Task: estimate the PBE+D3(BJ) result for a two-dimensional crystal of MgSn2O3 (space group Cmme) (1L nanosheet).
Answer: average nearest-neighbor distance ⟨d_NN⟩ 2.117 Å, geometric thickness (center to center of the outermost atoms) 2.279 Å, cell parameter a 5.483 Å and b 16.45 Å

Q: What does DFT (PBE) give for Sn substituting for As in InAlAsP (space group P3m1) (1 in 9) (remark: doubtful)?
A: The net spin magnetisation per cell is 0.499 μB and the largest single-site spin moment (m_max) is 0.098 μB.

Q: What does SevenNet-0 (machine-learned potential) give for LaAlO3 (space group I4/mcm)?
A: The volume per atom is 11 Å³ per atom.
Experiment gives LaAlO3 (Pm-3m) a volume of 11.11 Å³/atom (diffraction).

Q: What does DFT (PBEsol) give for a neutral Mo-on-Hf antisite in HfZrWMo3 (space group R3m) (24-atom cell)?
A: The density of electronic states g(E) within roughly 0.4 eV on either side of the Fermi level is 0.625 states/eV per atom.

Task: estimate the DFT (r2SCAN) result for TiP-type ZrAs (space group P63/mmc).
Answer: density of electronic states g(E) within roughly 0.4 eV on either side of the Fermi level 0.344 states/eV per atom

Task: estimate the PBE+D3(BJ) result for NbSSe (space group R3m).
Answer: cell parameter a 3.360 Å and unit cell dimension c 18.12 Å

Q: What does DFT (PBE) give for Si2TeS3 (space group C2)?
A: The cell parameter a is 10.45 Å, the b is 5.747 Å and the unit cell dimension c is 6.145 Å.

Task: estimate the revPBE result for a (100)-cut slab of W3Ge2Si4 (film thickness ca. 12 Å, Miller indices {112} in the underlying tetragonal lattice, Ta substitution at the outermost Si positions).
Answer: density of electronic states g(E) within roughly 0.2 eV on either side of the Fermi level 0.384 states/eV per atom

Task: estimate the DFT (r2SCAN) result for a neutral S vacancy (4-fold site) in BaMo6S8 (space group R-3) (30-atom cell, from the pure elements).
Answer: formation enthalpy 3.5 eV

Q: What does PBE+D3(BJ) give for BaMg2Tl (space group Fm-3m)?
A: The average Fermi velocity is 8.323 10⁵ m/s.

Task: estimate the DFT (PBEsol) result for the (100) ZrTiSi2 surface (space group Pmn21) (5.6 Å slab).
Answer: average nearest-neighbor distance ⟨d_NN⟩ 2.485 Å, film thickness t from the outermost nuclear positions 3.883 Å and separation of the closest pair of atoms 2.383 Å

Q: What does optB88-vdW give for HfSeTe (space group P3m1)?
A: The density of electronic states g(E) within roughly 0.4 eV on either side of the Fermi level is 0.215 states/eV per atom.

Task: estimate the r2SCAN+rVV10 result for Sn2S2SeTe (space group P3m1).
Answer: density of electronic states g(E) within roughly 0.4 eV on either side of the Fermi level 0.200 states/eV per atom

Task: estimate the DFT (r2SCAN) result for a neutral vacant Pd site in CeMg2Si2-type BaPd2As2 (30-atom supercell).
Answer: average outward movement of the atoms coordinating the defect site -0.028 Å and largest displacement of a host atom 0.059 Å

Task: estimate the DFT (PBE) result for a (001) film of Ru (about 9 Å thick, with Ni for the outermost Ru).
Answer: electron work function 4.7 eV

Task: estimate the HSEsol result for the (110) β-BeO surface (8.2 Å slab) (remark: doubtful: the cell's symmetry or starting geometry may have kept it from a lower structure).
Answer: theoretical bandgap energy 3.3 eV
In experiments on bulk BeO (P63mc), the band gap is 10.6 eV.

Task: estimate the DFT (PBE) result for Sc substituting for W in a sheet of WTe2 (1 in 12) (remark: doubtful).
Answer: energy of substitution -1.3 eV

Task: estimate the DFT (r2SCAN) result for Mo2Si3C5 (space group R3m).
Answer: density of electronic states g(E) within roughly 0.4 eV on either side of the Fermi level 0.334 states/eV per atom

Q: What does DFT (PBE) give for the (110) SiSn surface (space group F-43m) (10.6 Å thick hydrogen-passivated film)?
A: The theoretical bandgap energy is 1.1 eV.

Task: estimate the DFT (PBE) result for the (010) ZrGa2-type TiAl2 surface (12.2 Å slab).
Answer: electron work function 4.3 eV

Task: estimate the hybrid DFT (HSE06) result for the (110) B2 ScRh surface (space group Pm-3m) (13.5 Å slab).
Answer: theoretical bandgap energy 0.0 eV
When bulk ScRh (CsCl type, Pm-3m) is measured, the band gap is 0 eV (a metal, no gap).

Task: estimate the DFT (PBE) result for Li2ScAg2 (space group C2/m).
Answer: density of electronic states g(E) within roughly 0.4 eV on either side of the Fermi level 0.458 states/eV per atom

Q: What does SevenNet-l3i5 (machine-learned potential) give for a neutral vacant Ga site in GaAl2Sb3 (space group P3m1) (24-atom host supercell, chemical potentials taken from the elemental phases)?
A: The formation enthalpy is 1.1 eV.

Q: What does PBE+D3(BJ) give for a two-dimensional crystal of ZrSnSe4 (space group C2/m) (2 layers thick)?
A: The electron work function is 5.9 eV.

Task: estimate the DFT (PBEsol) result for marcasite FeTe2.
Answer: cell parameter a 5.174 Å, b 6.162 Å, unit cell dimension c 3.834 Å, crystallographic density D_x 8.451 g cm⁻³, average nearest-neighbor distance ⟨d_NN⟩ 2.515 Å and mean nearest-neighbour (NN) distance of tellurium for a coordination number of 3 2.524 Å
In experiments on it, a = 5.26 Å (ε, oP6, on the paper's own axes) and the density is 8.057 g/cm³ (frohbergite, calculated from X-ray cell).

Task: estimate the DFT (r2SCAN) result for the (110) V surface (space group Im-3m) (8.4 Å slab).
Answer: electron work function 4.9 eV
In experiments on V (Im-3m), the work function is 4.3 eV.

Q: What does GLLB-SC give for BaNCSI (space group P21/m)?
A: The harmonic average of the effective mass of holes over crystal directions is 0.962 m₀.

Task: estimate the DFT-LDA result for a neutral B interstitial in Ti3MoAl8 (space group Imm2) (24-atom supercell).
Answer: density of electronic states g(E) within roughly 0.4 eV on either side of the Fermi level 0.495 states/eV per atom

Task: estimate the PBE+D3(BJ) result for Zn2SiO4 (space group Pbam) (remark: doubtful: it includes the strain energy of another functional's geometry).
Answer: formation energy -1.9 eV per atom
Experiment gives Zn2SiO4 (willemite, R-3) a formation enthalpy of -1644 kJ/mol (298 K).

Task: estimate the hybrid DFT (HSE06) result for a sheet of 6H-CdI2 (space group P-3m1) (1 layer).
Answer: theoretical bandgap energy 3.4 eV
Experiment gives bulk CdI2 (phase not stated) a band gap of 3.48 eV.

Task: estimate the PBEsol0 result for Ge2As2Te5 (space group P-3m1).
Answer: theoretical largest E_g near the Fermi energy 1.147 eV and theoretical gap between the highest occupied and lowest unoccupied levels 1.147 eV

Q: What does DFT (r2SCAN) give for Si substituting for Al in Ga2AlP2As (space group P3m1) (1 in 4)?
A: The cell parameter a is 3.905 Å, the unit cell dimension c is 9.531 Å, the mean dopant-site bond length (CN = 4) is 2.354 Å and the relative change in mean atomic volume is -0.671 %.